Simulation summary

* La2FeAlO6 [P4/mmm], at 10 GPa: PBE change in cell volume -4.618 %
* AgAu2Sb [R-3m], at 4.5 GPa: PET-OMat-S (machine-learned potential) atomic volume 19.3 Å³ per atom
* LiCaAlF6 (lithium calcium aluminium fluoride) [#149]: PBEsol lowest optical-branch frequency at the BZ center (negative for an imaginary mode) 128.3 cm⁻¹
* ordered Mg0.5Zn0.5O [#7]: r2SCAN calculated band-gap energy 2.49 eV [experiment: Mg0.5Zn0.5O (alloy, P63mc): band gap = 4.5 eV (film)]
* ordered W0.5Mo0.5Al5 [#149], (0001) biaxial strain, ε = +2%: PBE strain along the (0001) plane normal -0.850 %
* 4H-SiC [P63mc], +1.5% biaxial strain in the (0001) plane: LDA strain-induced change in total energy 7.777 meV per atom, average in-plane stress (tensile positive) 8.775 GPa
* BaAu5 [P6/mmm]: LDA (remark: doubtful: the k-mesh, or the interpolation on it, may be too coarse) density of states within about 0.2 eV of the Fermi energy 0.487 states/eV per atom
* Pt10In2CS [#47]: PBE formation energy per atom 0.02 eV per atom
* tantalum niobium bismuth oxide TaNb2BiO10 [#81]: PBEsol formation energy per atom -2.18 eV per atom
* Bi2O2Se (bismuth oxyselenide) [#139], +1.5% [001] uniaxial strain, lateral dimensions fixed: PET-OMat-S (machine-learned potential) (remark: without LO-TO splitting) highest optical phonon frequency at Γ 411 cm⁻¹
* Co-Al compound Co3Al [#71]: PBE formation energy per atom -0.20 eV per atom
* alpha-quartz silicon(IV) oxide [#154], (10-10) biaxial strain, ε = +2.4%: mBJ calculated min. direct gap 8.201 eV [experiment: unstrained SiO2 (P42/mnm): optical gap = 8.75 eV (single crystal, 290 K, optical absorption threshold)]